First-principles data

Na2AlSn(PO4)3 (Cc), (10-1) surface by r²SCAN (remark: may be polar) → γ_surf 0.9 J/m^2
Cu2 Ho1 In1 (#225) by r²SCAN+rVV10 (remark: 4f moments left out) → total magnetic moment per atom 0.0 μB per atom
beta-pyrochlore CsW2O6(111) by r²SCAN → γ_surf 0.7 J/m^2
O3 Si1 V1 (#15) by r²SCAN → volume per atom 10 Å³ per atom
Ag1 Sc1 Se2 (#19) by r²SCANh → volume per atom 22 Å³ per atom
beta-distrontium silicate (#14), temperature: 300, mass of: Sr, mass: 40.1 by Boltzmann equation in r²SCAN, with Sr's mass set to 40.1 → coherence fraction κC/(κP + κC) at room temperature from r2SCAN BTE calculations with one element's mass modified 25.41 %, four-phonon contribution to the total scattering rate of heat-carrying phonons at room temperature with one element's mass modified (BTE, r2SCAN) 15.1 %, phonon mean free path at 50% cumulative lattice thermal conductivity at room temperature (BTE, r2SCAN, one element's mass changed) 13.2 nm, BTE-calculated LTC along the a axis at room temperature using r2SCAN with one element assigned a different mass 2.18 W m-1 K-1, κL along b at room temperature (r2SCAN, phonon BTE, modified mass for one element) 3.06 W m-1 K-1, lattice thermal conductivity along the c axis at room temperature (BTE, r2SCAN, one element's mass modified) 2.14 W m-1 K-1
dithorium triselenide (#166) by r²SCAN+rVV10 → total magnetic moment per atom 0.0 μB per atom
ZrSnO3 (R-3) by r²SCAN → total magnetic moment per atom 0.0 μB per atom
P3 Rb1 Zn4 (#123) by r²SCAN+rVV10 → volume per atom 20 Å³ per atom; vs experimental value: volume 20.74 Å³/atom (200 K, diffraction)
Zr2Fe3Ge (P63/mmc), (10-10) surface by r²SCAN → γ_surf 2.2 J/m^2
As2 S5 Tl4 (#8) by r²SCAN+rVV10 → crystallographic density Dx 6.31 g/cm^3, formation energy ΔEcp relative to the most competing phases 38 meV per atom, atomisation energy per atom 3.13 eV per atom
Mg3 Se2 Te1 (#36), temperature: 300, grain: 20 by r²SCAN → κL along c at room temperature (r2SCAN-BTE) 11.22 W m-1 K-1
Cd1 Cu4 S8 Sn2 Zn1 (#111) by strained cells' stresses (r²SCAN) → longitudinal elastic constant supplied to AMSET 112 GPa
TiV2C2 (R-3m) by r²SCAN → volume per atom 11 Å³ per atom
SiN2 (Pa-3) by r²SCAN → K0 351 GPa; vs experimental value: bulk modulus 354 GPa
Sb3Te2Se (P-3m1) by vdW-DF-cx → heat of formation -0.1 eV per atom
half-Heusler MgPdSb (F-43m) by PBEsol → total magnetic moment per atom 0.0 μB per atom
Ba2TeCl2 (P-3m1) by r²SCAN → heat of formation -2.6 eV per atom
Sr2CaBN3 (P4/mmm), (210) surface by r²SCAN → γ_surf 0.8 J/m^2
La5 Mg4 Na1 O24 W4 (#8) by MPB, on r²SCAN with the gap of HSE06 → lower wavelength bound of a waveguide's anomalous-dispersion regime 623 nm
Co4 Ge1 Mn3(112) (#139) by r²SCAN → work function 4.0 eV
D022-TiGa3 (#139) by r²SCAN → ratio of the two largest principal plasma energies (smaller/larger) 1, solar absorptivity of a planar surface 46 %, light transmittance τv of a layer of thickness 10 nm under daylight illumination 15 %, −Re(ε)/Im(ε) at a wavelength of 633 nm 0.00, spectral reflectance at 633 nm 51 %, polarization-dependent reflectance difference (633 nm) 4 points
Föppl-structure dilithium peroxide(10-11) by r²SCAN → γ_surf 0.9 J/m^2
Mg1 O8 Zn7 (#156) by HSE06 → crystallographic density Dx 5.31 g/cm^3, formation energy ΔEcp relative to the most competing phases 9 meV per atom